Crystal & Space group & System & Method & Remark & Result & experiment \\
\hline
(CH3Cl)2(Cl2) & P21/c & - & rev-vdW-DF2 & - & calculated energy gap 2.9 eV & - \\
Li2InAlGe2 & P-4m2 & - & r2SCAN & - & E$_f$ -0.3 eV/atom & - \\
IrO3F & P-1 & - & r2SCAN+rVV10 & - & maximum on-site magnetic moment 0.55 μB; magnetization 0.00 T; magnitude of the spin polarization at the Fermi level 0.00 %; energetic preference for ferromagnetism over the lowest-lying alternative ordering -5 meV per magnetic atom & - \\
trigonal Ir$_5$Sc$_2$Ta$_3$ & P$\bar{3}$m1, #164 & - & r2SCAN & - & crystal density 14.86 g/cm³; energy relative to the most stable decomposition products 246 meV/atom; atomisation energy per atom 7.35 eV/atom; DOS at E$_F$ 0.92 per eV per atom & - \\
orthorhombic CrMo$_2$Ni$_3$Si$_3$ & Pnma, #62 & - & r2SCAN & - & mean atomic volume 12 Å³ per atom & - \\
monoclinic N$_2$O$_3$Ti$_4$ & C2/m, #12 & - & r2SCAN & - & mean atomic volume 10 Å³ per atom & - \\
tetragonal Be$_2$CdTe$_5$Zn$_2$ & I$\bar{4}$2d, #122 & - & r2SCAN+rVV10 & - & magnetic moment 0.0 μB per atom & - \\
tetragonal CdO$_4$Zn$_3$ & I$\bar{4}$2m, #121 & - & r2SCAN & - & magnetic moment 0.0 μB per atom & - \\
monoclinic B$_2$S$_3$ & C2, #5 & - & HSE06 & - & calculated energy gap 3.2 eV & B2S3 (phase not stated): band gap = 3.7 eV \\
monoclinic BBeCo & P2$_1$/m, #11 & - & r2SCAN & - & magnetic moment 0.0 μB per atom & - \\
orthorhombic Co$_4$LaRu & Cmmm, #65 & - & r2SCAN & - & elastic shear modulus 46 GPa; modulus of elasticity in tension 125 GPa & - \\
monoclinic MoO$_5$Se & P2$_1$/c, #14 & - & r2SCAN+rVV10 & - & E$_f$ -1.5 eV/atom & - \\
monoclinic BiHfInSe & C2/c, #15 & - & r2SCAN+rVV10 & - & E$_f$ -0.7 eV/atom & - \\
orthorhombic Co$_3$Ga$_3$Zn & Pmma, #51 & - & r2SCAN & - & mean atomic volume 13 Å³ per atom & - \\
monoclinic As$_3$CrFe$_3$ & Cc, #9 & - & r2SCAN+rVV10 & - & mean atomic volume 15 Å³ per atom & - \\
tetragonal NbO$_8$V$_7$ & I$\bar{4}$2m, #121 & - & HSE06 & - & magnetic moment 0.0 μB per atom & - \\
tetragonal ThFeCH & P4$_2$/mmc, #131 & - & r2SCAN & - & bulk elastic modulus 146 GPa & - \\
GeTcO4 & Pmn21 & (001) surface & r2SCAN & perhaps lowered by a distortion & surface energy γ 1.6 J/m^2 & - \\
orthorhombic FeGaO$_3$ & Pna2$_1$, #33 & - & r2SCAN & - & magnetic moment 0.0 μB per atom & saturation moment per atom = 0.09 μB (orthorhombic Pc2_1n, ceramic, 5 K, vibrating sample magnetometry) \\
cubic H$_3$Ta$_4$ & I$\bar{4}$3d, #220 & - & r2SCAN & - & elastic shear modulus 60 GPa; modulus of elasticity in tension 166 GPa & - \\
half-Heusler CoMnTe & - & - & r2SCAN & - & mean atomic volume 17 Å³ per atom & - \\
monoclinic Ca$_2$O$_6$VW & P2$_1$/c, #14 & - & r2SCAN+U & - & calculated direct band gap 1.16 eV & - \\
TaMnAl & Cmcm & - & r2SCAN & - & crystal density 9.76 g/cm³; energy relative to the most stable decomposition products -26 meV/atom; atomisation energy per atom 5.22 eV/atom; DOS at E$_F$ 0.59 per eV per atom & - \\
orthorhombic GeMnS$_3$ & C222$_1$, #20 & - & r2SCAN+rVV10 & - & mean atomic volume 23 Å³ per atom & - \\